Computed values

We ran vdW-DF-cx on tetragonal Sr2ZrTiN4 (P4mm, no. 99) and found that its cell volume per atom is 15.5 Å^3/atom. We ran GGA-PBEsol on CaHg2Zn2Te5 (R3m) and found that its cell volume per atom is 33.1 Å^3/atom. We ran r2SCAN+D3(BJ) on VOCl2Br (C2/m) and found that its cell volume per atom is 21.3 Å^3/atom. When orthorhombic CaF2 (Pnnm, no. 58) is calculated with PET-OMAD-S (machine-learned potential), the cell volume per atom is 15.7 Å^3/atom. In experiments on CaF2 (Fm-3m), the volume is 13.50 Å³/atom (100 K, diffraction). When Ag2ZrCl6 (R-3) (-1% biaxial strain in the (0001) plane) is calculated with r2SCAN+rVV10, the cell volume per atom is 23.9 Å^3/atom. We ran rSCAN on cubic Cs2Se (Fm-3m, no. 225) and found that its cell volume per atom is 50.3 Å^3/atom. We ran MACE-MPA-0 (machine-learned potential) on rhombohedral In3B3AlAs7 (R3m, no. 160) and found that its cell volume per atom is 21.9 Å^3/atom. When rhombohedral B5Al2P4As3 (R3m, no. 160) is calculated with GFN1-xTB (tight binding), the cell volume per atom is 14.9 Å^3/atom. When trigonal K3LuTa2O8 (P-3m1, no. 164) is calculated with r²SCAN, the cell volume per atom is 17.1 Å^3/atom. When tetragonal Hf4PdHg (P4/mmm, no. 123) is calculated with r2SCAN+rVV10, the cell volume per atom is 20.1 Å^3/atom. We ran r²SCAN on In2NP (P3m1) (at 1 GPa) and found that its cell volume per atom is 20.1 Å^3/atom. We ran r2SCAN+rVV10 on monoclinic Cs4AuCuAs2 (C2/m, no. 12) (+1.5% uniaxial strain along [100]) and found that its cell volume per atom is 34.5 Å^3/atom. We ran r²SCAN on orthorhombic Sr2Sb2O7 (Imma, no. 74) and found that its cell volume per atom is 13.6 Å^3/atom. We ran r2SCAN+D3(BJ)-ATM on orthorhombic Bi2SO6 (Ccce, no. 68) and found that its cell volume per atom is 13.2 Å^3/atom. When Sc2InYN4 (P4mm) is calculated with r²SCAN, the cell volume per atom is 12.7 Å^3/atom. When tetragonal zircon BiVO4 (I41/amd, no. 141) (+3% uniaxial strain along [001]) is calculated with r²SCAN, the cell volume per atom is 14.5 Å^3/atom. Measurements on unstrained BiVO4 (I41/amd) find a volume of 14.63 Å³/atom (diffraction).